First-principles data

Compound  Symmetry  Case  measured  Method  Remark  Result
YTi2Al6  P6/mmm  on the lattice of YSc2Al6  -  DFT (r2SCAN)  -  N(E) within ~0.2 eV of E_F 0.488 states/eV per atom
ordered MgS0.5Se0.25Te0.25  #6  -  -  DFT (r2SCAN)  -  total (electronic + ionic) dielectric constant 7
La2Cu  I4/mcm  -  -  PET-OMat-S (machine-learned potential)  -  volume 28 Å^3/atom
wurtzite GaAs  P63mc  -3% biaxial strain in the (11-20) plane  unstrained GaAs (F-43m): volume = 22.59 Å³/atom (diffraction)  GFN1-xTB (tight binding)  -  volume 23 Å^3/atom
CsMg4PAs2  #123  -2% isotropic strain within the (100) plane  -  hybrid DFT (HSE06)  -  volume 26 Å^3/atom
zinc-blende ZnS  F-43m  +2% uniaxial strain along [001], other dimensions held  -  PBEsol+U+D3(BJ)-ATM  -  energy relative to the unstrained structure 2.582 meV/atom; tension-positive uniaxial stress 2.154 GPa
CuAl2Se4  #121  -  -  DFT (PBEsol)  -  formation enthalpy -0.6 eV/atom
ScAlN2  P3m1  -0.8% biaxial strain in the (0001) plane  -  PET-OMAD-S (machine-learned potential)  -  average lattice thermal conductivity at 300 K 64.56 W/(m·K); in-plane (⊥ c) lattice thermal conductivity at 300 K 76.76 W/(m·K); lattice thermal conductivity κ_L along c at 300 K 40.15 W/(m·K); isotopically pure lattice thermal conductivity κ_pure at 300 K, averaged over x, y and z 64.60 W/(m·K)
ScVO4  #13  -  -  DFT (r2SCAN)  -  lowest zone-centre optic mode frequency (negative when imaginary) 72.06 1/cm; average lattice thermal conductivity at 300 K 3.845 W/(m·K); isotopically pure lattice thermal conductivity κ_pure at 300 K, averaged over x, y and z 3.846 W/(m·K)
ScTiMn4  #216  (111) in-plane biaxial strain of -3%, no out-of-plane cell relaxation  -  PET-OMat-S (machine-learned potential)  -  energy relative to the unstrained structure 29.92 meV/atom; average in-plane stress (σ_xx + σ_yy)/2 (tensile > 0) -13.23 GPa
SnGe4Si  Imm2  at 4.5 GPa  -  QSGW  -  calculated electronic band gap 0.9 eV
Ti3WPd2  #65  -  -  r2SCAN+SOC  -  N(E) within ~0.2 eV of E_F 0.908 states/eV per atom
V5Al  #123  -  -  hybrid DFT (HSE06)  doubtful: it includes the strain energy of another functional's geometry  formation enthalpy -0.2 eV/atom
HP3-SiS2  -  -1.6% isotropic strain within the (100) plane  -  PBEsol on HSE06 bands with spin–orbit coupling  -  directionally averaged electron mobility at 300 K 141.2 cm2/V·s; mean electron mobility in the plane of strain at 300 K 147.0 cm2/V·s; mobility of electrons along the normal to the strained plane at T = 300 K 129.6 cm2/V·s; μ_h (300 K, directional average) 29.16 cm2/V·s; average μ_h in the strain plane at 300 K 33.23 cm2/V·s; component of the hole mobility tensor normal to the strained plane at 300 K 21.00 cm2/V·s
ordered Mo1.5W0.5IrCu  #21  -  -  RPA@r2SCAN  -  formation enthalpy 0.1 eV/atom
La2Y2O4TeSe  #38  +1% isotropic strain within the (001) plane  -  DFT (r2SCAN)  -  volume 20 Å^3/atom